Task: estimate the r²SCAN result for triclinic Ba4C2N4Br2ICl in P1.
Answer: E_mix (ref. Ba2CN2BrI and Ba2CN2BrCl, both Cm) 4.604 meV atom⁻¹

Task: estimate the WC result for a neutral Si-on-Sn antisite (site 2 of 3) in Sn3Ge2Si3 in Pmm2 (32-atom cell, from the pure elements).
Answer: ΔEf -0.02 eV

Q: What does GGA-PBEsol give for the (110) surface of FeN4 in P-1 (7.1 Å film)?
A: The surface energy γ is 1.91 J/m².

Task: estimate the GGA-PBEsol result for S_Se (site 3 of 4) in monoclinic Li2ZnGeSe4 in Pc (1 of 16 replaced).
Answer: energy of substitution -0.30 eV

Task: estimate the r²SCAN result for Hf substituting for Zr (next to 6 Au and 4 Pt) in Zr2PtAu3 in P4mm (1 in 8).
Answer: unit-cell edge length a 3.554 angstrom, c-axis lattice parameter 8.706 angstrom, average distance from the dopant site to its 10 nearest neighbors 2.885 angstrom and relative change in volume per atom -0.250 %

Q: What does r²SCAN give for neutral Na_Br in cubic ordered NaBr0.25I0.75 in Pm-3m (supercell size: 32 atoms)?
A: The mean outward relaxation of the nearest neighbours around the defect is 0.252 angstrom and the maximum atomic displacement in the host lattice is 0.252 angstrom.

Task: estimate the vdW-DF-cx result for cubic FeCoNiAl in F-43m.
Answer: density of states N(E) averaged over approximately EF ± 0.4 eV 0.969 states/eV per atom, spin polarization near the Fermi level -57.82 % and largest local spin magnetic moment μ_spin 2.739 μB

Task: estimate the r²SCAN+rVV10 result for neutral Li_i in trigonal CsCrVCl6 in P312 (supercell size: 27 atoms).
Answer: net μ_spin per cell 19 μB and largest local spin magnetic moment μ_spin 3.195 μB

Task: estimate the PET-OMat-S (machine-learned potential) result for monoclinic In7AlPSb7 in Pm.
Answer: incompressibility 38 GPa

Q: What does optB88-vdW give for neutral v_Mg (next to 2 Ag, 9 Mg and 3 Rh) in orthorhombic Mg3RhAg in Cmcm (supercell size: 30 atoms)?
A: The density of states N(E) averaged over approximately EF ± 0.4 eV is 0.410 states/eV per atom.

Q: What does r²SCAN give for the (110) surface of Sr2SnO4 in Cmce (5.2 Å film)?
A: The surface energy γ is 1.21 J/m².

Task: estimate the HSE result for tetragonal ordered BaSe0.8Te0.2 in I4/m.
Answer: unit-cell edge length a 10.61 angstrom, c-axis lattice parameter 6.729 angstrom, density 4.955 g/cm3, average nearest-neighbour interatomic distance 3.289 angstrom and avg. distance from Se to its 6 NNs 3.342 angstrom

Q: What does HSE give for neutral P_Cu (site 2 of 2) in triclinic MgCu2P2O8 in P1 (supercell size: 26 atoms)?
A: The calculated ε(lowest unoccupied) − ε(highest occupied) is 2.799 eV, the net μ_spin per cell is 0.000 μB and the largest local spin magnetic moment μ_spin is 0.768 μB.

Q: What does GGA-PBEsol give for hexagonal LiAgC2(11-20) surface in P-6m2 (slab thickness = 3.8 Å)?
A: The ionization potential (IP) is 6.40 eV.

Task: estimate the r²SCAN result for neutral v_Ge (site 1 of 3) in orthorhombic Ti3Nb3Ge4 in Amm2 (40 atoms per supercell, pure elements as reference).
Answer: ΔEf 3.11 eV

Q: What does HSE give for Mo substituting for Cr in NbCrPt6 in P4/mmm (1 in 4)?
A: The density of states N(E) averaged over approximately EF ± 0.4 eV is 0.360 states/eV per atom, the spin polarization near the Fermi level is 41.30 %, the net μ_spin per cell is 13.37 μB and the largest local spin magnetic moment μ_spin is 3.771 μB.

Q: What does r²SCAN give for monoclinic Ba2Sr6Ca(110) surface in C2/m (slab thickness = 10.8 Å)?
A: The average nearest-neighbour interatomic distance is 4.164 angstrom, the film thickness t from the outermost nuclear positions is 9.377 angstrom and the shortest nearest-neighbor distance is 4.100 angstrom.

Task: estimate the GGA-PBEsol result for hexagonal Cr4ZnC2P(11-20) surface in P-6m2 (slab thickness = 5.7 Å).
Answer: surface energy γ 2.53 J/m²

Q: What does r²SCAN+SOC give for tetragonal tantalum nitride(110) surface in I4_1md (slab thickness = 17.4 Å) (remark: doubtful: it includes the strain energy of another functional's geometry)?
A: The surface energy γ is 3.18 J/m².

Q: What does GGA-PBEsol give for Bi_Ti in cubic Ti3AuH3 in Pm-3n (1 of 12 replaced)?
A: The density of states N(E) averaged over approximately EF ± 0.4 eV is 0.597 states/eV per atom.

Q: What does SevenNet-0 (machine-learned potential) give for neutral v_Rb in cubic Rb2IrF6 in Fm-3m (36 atoms per supercell, pure elements as reference)?
A: The ΔEf is 4.37 eV.

Task: estimate the PET-OMat-S (machine-learned potential) result for tetragonal PtGaAl4 in I4_1/amd.
Answer: Voigt–Reuss–Hill shear modulus 50.96 GPa, Hill Young's modulus EH 128.3 GPa, stiffness matrix element C11 137.9 GPa, stiffness matrix element C12 61.44 GPa, stiffness matrix element C13 63.94 GPa and stiffness matrix element C33 145.1 GPa

Task: estimate the MACE-MPA-0 (machine-learned potential) result for monoclinic Ca4SnGeTe6 in C2/m.
Answer: Voigt–Reuss–Hill shear modulus 24.51 GPa, Hill Young's modulus EH 60.96 GPa, maximum zone-centre vibrational frequency of the computational cell 190.9 cm^-1, VRH Poisson's ratio 0.243, aggregate compressional wave velocity VP 3.874 km s⁻¹ and transverse wave speed cT in a polycrystalline solid 2.256 km s⁻¹

Q: What does DFT-LDA give for a neutral Ag vacancy in NiAgAl3 in P3m1 (45-atom cell, from the pure elements) (remark: doubtful: it includes the strain energy of another functional's geometry)?
A: The ΔEf is 0.94 eV.

Q: What does r²SCAN give for tetragonal CsRu2As2(101) surface in I4/mmm (slab thickness = 15.5 Å)?
A: The surface energy γ is 1.09 J/m².

Task: estimate the GGA-PBEsol result for orthorhombic Ru5PdGa6(001) surface in Immm (slab thickness = 19.1 Å).
Answer: electron work function 4.86 eV

Task: estimate the HSE result for the (001) surface of YPdGe2 in Cmcm (8.5 Å film).
Answer: density of states N(E) averaged over approximately EF ± 0.2 eV 0.366 states/eV per atom

Q: What does HSE give for Ba2Au2SnAs in P-6m2 (remark: doubtful)?
A: The density of states N(E) averaged over approximately EF ± 0.4 eV is 0.373 states/eV per atom.

Q: What does r²SCAN+D3(BJ) give for a sheet of WSeTe in C2/m (4 layers)?
A: The density of states N(E) averaged over approximately EF ± 0.2 eV is 0.231 states/eV per atom.

Q: What does GGA-PBEsol give for tetragonal EuIrAl4Si2 in P4/mmm?
A: The unit-cell edge length a is 4.169 angstrom and the c-axis lattice parameter is 8.179 angstrom.
In experiments on it, a = 4.194, c = 8.269 Å (295 K, diffraction).

Q: What does HISS give for a 2D sheet of monoclinic InSbSe in Pm (4 ML)?
A: The me* is 0.26 m_0.

Task: estimate the r²SCAN result for neutral H_i in tetragonal HfZrN2O in I4mm (supercell size: 25 atoms).
Answer: maximum atomic displacement in the host lattice 0.292 angstrom